1. CsHgNpTe₃ (No. 63): r2SCAN+rVV10 formation energy per atom -1.06 eV per atom
2. PrInO3 (Pnma): DFT-r2SCAN formation energy per atom -2.73 eV per atom
3. Pu₂CS (No. 166): DFT-r2SCAN formation energy per atom -1.25 eV per atom
4. Pd9AlSn2 (P4/mmm): DFT-r2SCAN formation energy per atom -0.53 eV per atom
5. Bi₂Ti₂O₇ (No. 227): DFT-r2SCAN formation energy per atom -2.38 eV per atom
6. Ba₃SiO₃(PO₄)(OH) (No. 5): DFT-r2SCAN formation energy per atom -2.97 eV per atom
7. MgTi₄S₈ (No. 12): DFT-r2SCAN formation energy per atom -1.58 eV per atom
8. ThCr2Si2-type SrCo₂P₂: DFT-r2SCAN formation energy per atom -0.85 eV per atom
9. RbNaZnTe₂ (No. 15): r2SCAN+rVV10 formation energy per atom -0.92 eV per atom
10. Y₃PtAl₃Sn₂ (No. 189): DFT-r2SCAN formation energy per atom -0.87 eV per atom
11. Li₃TiV₃O₈ (No. 12): r2SCAN+U formation energy per atom -2.61 eV per atom
12. S₂I₂O₁₁ (No. 33): r2SCAN+rVV10 formation energy per atom -0.80 eV per atom
13. BaSr₂RhO₆ (No. 14): DFT-r2SCAN formation energy per atom -2.09 eV per atom
14. Li₃MnPtO₆ (No. 5): DFT-r2SCAN formation energy per atom -1.65 eV per atom
15. Ti12CuAl3 (P4/mmm): DFT-r2SCAN formation energy per atom -0.20 eV per atom
16. C18H26MgN8O10S2 (P-1): r2SCAN+rVV10 formation energy per atom -0.43 eV per atom
17. MgRhPt₂ (No. 65): DFT-r2SCAN formation energy per atom -0.52 eV per atom
18. ScTi₃Ni₄ (No. 166): DFT-r2SCAN formation energy per atom -0.37 eV per atom
19. V3Cu2N (P4132): DFT-r2SCAN formation energy per atom -0.51 eV per atom
20. Sr₂Mg₆In₃ (No. 189): DFT-r2SCAN formation energy per atom -0.23 eV per atom
21. SrLa(AsO₄)₂ (No. 82): DFT-r2SCAN formation energy per atom -2.25 eV per atom
22. LiTiV₂O₆ (No. 1): r2SCAN+U formation energy per atom -2.72 eV per atom
23. IrCu₇Zn₃ (No. 8): DFT-r2SCAN formation energy per atom 0.00 eV per atom
24. Zn₃NF₃ (No. 221): DFT-r2SCAN formation energy per atom -1.66 eV per atom
25. Cs2PtCl4F2 (I4/mmm): r2SCAN+rVV10 formation energy per atom -1.84 eV per atom
26. LaAuSi (No. 71): DFT-r2SCAN formation energy per atom -0.93 eV per atom
27. Fe₄O₃F₅ (No. 2): r2SCAN+U formation energy per atom -2.19 eV per atom
28. MgV2O6 (P21): DFT-r2SCAN formation energy per atom -2.56 eV per atom; vs experiment: MgV2O6 (C2/m): formation enthalpy = -2200 kJ/mol (298 K, Kubaschewski's thermochemical tables)
29. Cs₂AlTe₃O₁₂ (No. 166): DFT-r2SCAN formation energy per atom -1.53 eV per atom
30. Y₄NiBi (No. 11): DFT-r2SCAN formation energy per atom -0.48 eV per atom
31. Zr₂Ag (No. 139): DFT-r2SCAN formation energy per atom -0.10 eV per atom
32. Eu₅Nb₄O₁₅ (No. 164): DFT-r2SCAN formation energy per atom -3.18 eV per atom